germanium dioxide (GeO2) (#205) by r²SCAN → formation enthalpy -1.58 eV/atom; vs expt.: GeO2 (phase not stated): formation enthalpy = -580 kJ/mol (298 K)
HgCdSTe (R3m) by r²SCAN → formation enthalpy -0.36 eV/atom
Ga1 Hf4 O2 Zn1 (#187) by SevenNet-0 (machine-learned potential) → formation enthalpy -1.23 eV/atom
Al1 Ru3 Ta1 (#63) by HSE06 → formation enthalpy -0.60 eV/atom
Mg1 N2 Ta1 (#141) by PET-MAD-S 1.6 (machine-learned potential) → formation enthalpy -1.33 eV/atom
ordered CdS0.6Te0.4 (#119) by MACE-MPA-0 (machine-learned potential) → formation enthalpy -0.56 eV/atom
Ag1 Ba1 Pd1 Sr1 (#216) by HSE06 → formation enthalpy -0.40 eV/atom
As2 Ga1 In3 P2 (#156) by mBEEF → formation enthalpy -0.32 eV/atom
Ag10 Au1 Pt1 (#69) by r²SCAN → formation enthalpy -0.03 eV/atom
Ge1 In4 P2 S1 (#121) by BLYP (remark: doubtful: it includes the strain energy of another functional's geometry) → formation enthalpy -0.27 eV/atom
Ir1 Nb1 Ta1 Ti1 (#216) by MS1 → formation enthalpy -0.52 eV/atom
Cd1 Hg2 Se5 Zn2 (#160) by r2SCAN+D4 → formation enthalpy -0.55 eV/atom
Mo2 Pb3 Sb1 (#42) by PET-OMat-S (machine-learned potential) → formation enthalpy 0.33 eV/atom
Fe2 In1 Sc1 (#225) by r²SCAN (remark: doubtful) → formation enthalpy 0.08 eV/atom
Ge1 Pt1 Ru3 Si3 (#99) by PET-MAD-S 1.6 (machine-learned potential) → formation enthalpy -0.42 eV/atom
Ga1 In3 N6 Sc2 (#156) by PBEsol → formation enthalpy -0.59 eV/atom
Al1 Zn2 Zr1 (#123) by vdW-DF-cx (remark: doubtful: it includes the strain energy of another functional's geometry) → formation enthalpy -0.23 eV/atom
ZnAs2Te (R3m) by r2SCAN+rVV10 (remark: doubtful: it includes the strain energy of another functional's geometry) → formation enthalpy -0.11 eV/atom
CuRh2Pt (I4/mmm) by OFR2 (remark: doubtful: it includes the strain energy of another functional's geometry) → formation enthalpy -0.01 eV/atom
CaAuAl6 (P4/mmm) by HSE06 → formation enthalpy -0.31 eV/atom
Ag1 I6 La1 Li2 (#164) by vdW-DF3-opt1 → formation enthalpy -1.27 eV/atom
N1 V1 W1 (#12) by PBEsol → formation enthalpy -0.60 eV/atom
Ir1 Si3 Y1 (#107) by rev-vdW-DF2 → formation enthalpy -0.73 eV/atom
Ti3Sb (Pm-3n) by PET-OMat-S (machine-learned potential) → formation enthalpy -0.38 eV/atom
MnPtCu2 (I4/mmm) by LDA (remark: doubtful: it includes the strain energy of another functional's geometry) → formation enthalpy -0.02 eV/atom
Ag1 Br3 I1 Li3 (#8) by r2SCAN+SOC → formation enthalpy -1.43 eV/atom
Na2ZrO3 (C2/c) by SevenNet-l3i5 (machine-learned potential) → formation enthalpy -2.49 eV/atom; vs expt.: formation enthalpy = -1686 kJ/mol (powder, 298.15 K, hydrofluoric-acid solution calorimetry)
PtNiGeSi (Pmm2) by HSE06 → formation enthalpy -0.42 eV/atom
Cu2 Ti1 (#63) by HSE06 → formation enthalpy -0.06 eV/atom
Pd3 Pt1 (#139) by MS0 → formation enthalpy -0.02 eV/atom
Hf1 Ru4 V3 (#123) by r²SCAN (remark: doubtful) → formation enthalpy -0.40 eV/atom
Co1 La1 Sr1 (#63) by MACE-MPA-0 (machine-learned potential) → formation enthalpy -0.01 eV/atom